First-principles data

formula	space group	system	expt.	functional	remark	highest optical phonon frequency at Γ [1/cm]
Ti2AgAl3	Cmmm	+0.75% biaxial strain in the (010) plane	-	PET-OMat-S (machine-learned potential)	without LO-TO splitting	323
MnV$_{3}$Ta$_{2}$	R$\bar{3}$m, no. 166	-	-	MACE-MPA-0 (machine-learned potential)	without LO-TO splitting	252
BeKP	P6$_{3}$/mmc, no. 194	-	-	DFT-PBEsol	without LO-TO splitting	611
HfPdGe2	P4/mmm	-	-	rev-vdW-DF2	without LO-TO splitting	203
ZnNaSeH	R$\bar{3}$m, no. 166	+0.75% (11$\bar{2}$0) biaxial strain	-	DFT (r2SCAN)	without LO-TO splitting	1666
RuLaBa$_{2}$O$_{6}$	R$\bar{3}$, no. 148	-2% strain applied along the [11$\bar{2}$0] axis	-	DFT-PBEsol	not the ground state; without LO-TO splitting	729
ordered Ge$_{0.5}$Si$_{2.5}$N$_{4}$	F$\bar{4}$3m, no. 216	-0.8% strain applied along the [111] axis	-	DFT (r2SCAN)	without LO-TO splitting	998
LaYAuZn	F-43m	-	-	PET-OMat-S (machine-learned potential)	without LO-TO splitting	124
ZrPt2Ni	P4/mmm	-	-	SevenNet-l3i5 (machine-learned potential)	without LO-TO splitting	220
In$_{2}$MgGeN$_{4}$	I$\bar{4}$2m, no. 121	-0.5% (100) biaxial strain	-	hybrid DFT (HSE06)	without LO-TO splitting	716
ReFePt	P3m1	-	-	hybrid DFT (HSE06)	not the ground state; doubtful; without LO-TO splitting	276
CaHe$_{2}$ZrF$_{6}$	Fm$\bar{3}$m, no. 225	-	-	DFT (r2SCAN)	without LO-TO splitting	628
Pt$_{4}$Nb	I4/m, no. 87	-	-	SevenNet-l3i5 (machine-learned potential)	without LO-TO splitting	156
Bi2ScO4F	C2/m	-	-	DFT-PBEsol	without LO-TO splitting	530
Ca2SCl2	P-3m1	-	-	r²SCAN+D3(BJ)	without LO-TO splitting	295
ordered Ga$_{0.2}$Al$_{0.8}$N	I$\bar{4}$, no. 82	P = 2.5 GPa	-	DFT (r2SCAN)	without LO-TO splitting	752
AgYO$_{2}$	P6$_{3}$/mmc, no. 194	P = 12 GPa	-	DFT (r2SCAN)	without LO-TO splitting	724
AlIn$_{3}$P$_{3}$Sb	R3m, no. 160	-	-	DFT-PBEsol	without LO-TO splitting	344
Au$_{3}$RhTi$_{4}$	I4/mmm, no. 139	-	-	HSE12	without LO-TO splitting	287
GeGa2O4	Ama2	+1% biaxial strain in the (010) plane	-	DFT-PBEsol	without LO-TO splitting	822
HfLi$_{2}$K$_{2}$Te$_{4}$	C222, no. 21	-	-	r²SCAN+D3(BJ)-ATM	without LO-TO splitting	386
Sn$_{2}$ZrGeO$_{8}$	I$\bar{4}$, no. 82	-	-	SG4	without LO-TO splitting	725
Ni$_{2}$TiSi$_{2}$	I4/mmm, no. 139	P = 10 GPa	-	SevenNet-0 (machine-learned potential)	without LO-TO splitting	593
SnGe$_{2}$N$_{4}$	Imma, no. 74	+1.5% (010) biaxial strain	-	DFT (r2SCAN)	without LO-TO splitting	768
Zn$_{2}$RuZr$_{3}$	P4/mmm, no. 123	-	-	HSEsol	without LO-TO splitting	240
sodium tetrachlorozincate	Cmmm, no. 65	-	-	DFT (r2SCAN)	without LO-TO splitting	237
SrRu2O6	P-31m	-4.5% biaxial strain in the (0001) plane, other dimensions held	unstrained SrRu2O6 (layered hexagonal, Ru honeycomb, P-31m): highest zone-centre phonon = 632.5 cm⁻¹ (powder, 300 K, polarized Raman)	DFT-PBEsol	without LO-TO splitting	672
Al7AsSb6	R3m	-	-	PET-MAD-S 1.6 (machine-learned potential)	without LO-TO splitting	354
discandium carbide	P$\bar{3}$m1, no. 164	+1% (0001) biaxial strain	-	DFT-PBEsol	without LO-TO splitting	461
NiIrCaP$_{2}$	I$\bar{4}$m2, no. 119	-	-	DFT-PBEsol	without LO-TO splitting	376
magnesium orthosilicate	P$\bar{3}$m1, no. 164	+1.5% (0001) biaxial strain	unstrained Mg2SiO4 (Fd-3m): highest zone-centre phonon = 834 cm⁻¹ (Raman)	DFT-PBEsol	without LO-TO splitting	957
AuNaH$_{2}$	R$\bar{3}$m, no. 166	-	-	PET-MAD-S 1.6 (machine-learned potential)	without LO-TO splitting	2118